DFT results

- stannite CZGSe: CHGNet 0.3.0 (machine-learned potential) volume 22.6 Å^3/atom; vs experimental value: volume 21.73 Å³/atom (diffraction)
- GaAlS3 (gallium aluminum sulfide) (C2/m): DFT (PBE) volume 19.6 Å^3/atom